We ran HSE06 on B2SO6 [C2, #5] and found that its calculated minimum direct band gap is 8.70 eV. When Ti4Nb2C3I6 [C2/m, #12] is calculated with r2SCAN+D4, the magnetization M is 0.08 μ_B/atom. We ran r2SCAN on intermetallic La2In [P6_3/mmc, #194] and found that its crystal density is 6.57 g cm⁻³. We ran r2SCAN+rVV10 on neodymium tin antimonide (NdSnSb2) [Cmcm, #63] (spin polarisation off) and found that its mean atomic volume is 31.0 Å³/atom. When intermetallic TiMn2 [R-3m, #166] (double counting: fixed, kelvin: 600) is calculated with PBEsol+DMFT at 600 K with a fixed double counting, the magnetic-ion share of the DMFT DOS at the gap edge where that share is smaller (0 if gapless or if a wide band sets the gap) is 0.0 %. When ordered Mg0.5Cd0.5Po [R3m, #160] is calculated with r2SCAN+rVV10, the mean atomic volume is 37.0 Å³/atom. We ran r2SCAN on half-Heusler LuPdSb and found that its mean atomic volume is 22.7 Å³/atom. When rock-salt BaO [Fm-3m] is calculated with r2SCAN, the mean atomic volume is 21.3 Å³/atom. We ran r2SCAN+rVV10 on Sr4C2Cl5 [Immm, #71] and found that its magnetization M is 0.00 μ_B/atom. We ran r2SCAN on lithium manganese fluoride (LiMn2F6) [P4_2/mnm, #136] and found that its calculated bandgap energy is 0.00 eV. We ran r2SCAN+U on lithium iron oxide (Li3FeO4) [Pmn2_1, #31] and found that its crystal density is 2.84 g cm⁻³ and its signed distance to the hull of all other phases (positive above) is 119 meV atom⁻¹. We ran r2SCAN on Y2Cu2O5 [Pna21] and found that its formation energy is -2.47 eV per atom. In the lab, it shows a formation enthalpy of -2210 kJ/mol (powder, 298.15 K).